DFT results

crystal  symmetry  system  theory  remark  result  observed
Ge  -  under 1.5 GPa pressure  DFT-HSE06  -  computed direct band gap 1.336 eV  -
In1 S1  -  atomically thin sheet  WC  without LO-TO splitting  top zone-centre optical mode 296 cm-1  -
Al1 Cu2 Ga1 O4  P-3m1  -  DFT-PBEsol  -  Voigt–Reuss–Hill shear modulus 70.65 GPa; VRH-averaged elastic modulus E 186.7 GPa; elastic stiffness coefficient c11 267.8 GPa; elastic stiffness coefficient c12 82.43 GPa; elastic stiffness coefficient c13 102.4 GPa  -
B1 BeO  -  -  DFT-r2SCAN  doubtful: it includes the strain energy of another functional's geometry  energy difference ΔE with respect to the wurtzite phase 486.8 meV/atom  -
Co1 Fe2 O4  Fd-3m  (001)-plane biaxial strain: -3%, cell clamped out of plane  PBE+U  -  magnetic moment per atom 1.86 Bohr magnetons per atom  unstrained Co1 Fe2 O4 (inverse spinel, Fd-3m): saturation moment per atom 0.529 μB (extrapolated to 0 K)
ordered Cd0.5Hg0.5S  Pmm2  biaxially strained by -3% in the (100) plane  DFT-PBE  -  computed direct band gap 0.168 eV  -
CoCu2Al2  R3m  -  LDA (VWN)  -  computed energy gap 0.00 eV  -
MgZn3O4  I-42m  +2.4% biaxial strain in the (001) plane  DFT-PBEsol  -  computed energy gap 1.18 eV  Mg0.25Zn0.75O (alloy, wurtzite, P63mc): band gap 3.8 eV (film, 300 K, optical absorption)
monoclinic ZrMo2O8  C2/c  biaxially strained by +1.5% in the (010) plane  PET-OMat-S (machine-learned potential)  -  atomic volume 13.7 Å³ per atom  unstrained ZrMo2O8 (C2/c): volume 13.00 Å³/atom (diffraction)
In2 Ni2 Sb1 Sn1  P-4m2  fixed Au2In2SnSb cell  DFT-PBEsol  -  computed energy gap 0.00 eV  -
C2 Nb1 Si2 Ti3  Pmm2  biaxially strained by +0.5% in the (010) plane  DFT-PBEsol  doubtful  shortest Si–neighbor distance in the first coordination shell 2.625 Å  -
Ta1 Ti1  Cmmm  +1.5% [100] uniaxial strain  MACE-MPA-0 (machine-learned potential)  -  elastic strain energy -0.080 meV/atom; stress along the uniaxial loading direction (positive for tension) -0.105 GPa  -
Fe3 Mn1  P4/mmm  -  DFT-PBEsol  -  ΔE_f 0.04 eV/atom  -
Pt1 S2 Se2 Ti1  P-3m1  biaxially strained by +1% in the (0001) plane  GFN1-xTB (tight binding)  doubtful: it relaxed to a cell whose proportions differ from the given one's by over 8%  atomic volume 18.0 Å³ per atom  -
Fe3 Ga1 Mn3 Si1  R3m  +1.5% [0001] uniaxial strain  DFT-PBE  doubtful  density of states within about 0.2 eV of the Fermi energy 0.569 states/eV per atom; spin polarization P close to the Fermi level 70.96 %; largest local spin magnetic moment μ_spin 2.503 μ_B; elastic strain energy 2.532 meV/atom; stress along the uniaxial loading direction (positive for tension) 4.734 GPa  -
Al1 In1 N3 Y1  P2_1  -  RPBE  -  electron effective mass 0.39 m_e  -
W2S3Se  P21/m  -  r2SCAN+D3(BJ)  -  atomic volume 18.7 Å³ per atom  -
As1 Li2 O6 Ta1  R-3  -  revTPSS  -  atomic volume 9.7 Å³ per atom  -
Bi2Te3  -  sheet, +1% biaxial strain in its plane  PBE+D3(BJ)  -  CBM depth below vacuum 4.51 eV  -
In1 N6 Sc5  Cmmm  biaxially strained by +0.75% in the (100) plane  optB88-vdW  -  computed energy gap 0.43 eV  -
Ca1 Si2 Zr1  Amm2  biaxially strained by +2% in the (001) plane  DFT-PBEsol  -  atomic volume 20.1 Å³ per atom  -
Cu2In2SnSb  P-4m2  +4.5% biaxial strain in the (001) plane  DFT-PBEsol  -  atomic volume 22.5 Å³ per atom  -
GaAlN2  P3m1  -  DFT-r2SCAN  -  ⟨ε_∞⟩ 4.767; direction-averaged n(0) 2.183; signed birefringence (n_ε − n_ω) 0.032  Al0.5Ga0.5N (alloy, P63mc): electronic permittivity 4.4 (film, in the basal plane, infrared ellipsometry)
theta-CuGa2  P4/mmm  +1.5% uniaxial strain along [110]  DFT-r2SCAN  -  density of states within about 0.2 eV of the Fermi energy 0.253 states/eV per atom; average v_F 11.41 10⁵ m/s  -
CaMg2I6  -  sheet  SevenNet-0 (machine-learned potential)  -  ΔE_f -1.40 eV/atom  -
NaVO2  C2/m  -  r2SCAN+rVV10  -  atomic volume 10.2 Å³ per atom  -
In  Pm-3m  -  DFT-PBEsol  -  atomic volume 27.3 Å³ per atom  In (I4/mmm): volume 26.02 Å³/atom (diffraction)
Co2 Ru1 Si6  P-3m1  -  PET-OMat-S (machine-learned potential)  -  ΔE_f -0.38 eV/atom  -
hcp Pt  P6_3/mmc  -  DFT (LDA)  -  density of states within about 0.2 eV of the Fermi energy 1.866 states/eV per atom  -
ScAlN2  P-6m2  on the lattice of InAlN2  DFT-PBEsol  -  lowest optical phonon frequency at Γ (imaginary shown as negative) -286.1 cm-1  -
Ce3 Sn1  Pm-3m  -  DFT-PBE  without LO-TO splitting  top zone-centre optical mode 126 cm-1  -
In1 N1  P-6m2  -  DFT-PBEsol  -  density ρ 8.251 g/cm^3; average nearest-neighbor distance 2.355 Å; cell parameter a 3.209 Å; cell parameter along the c axis 2.907 Å; minimum nearest-neighbour distance for In 2.355 Å  In1 N1 (P63mc): density 6.81 g/cm³ (298 K)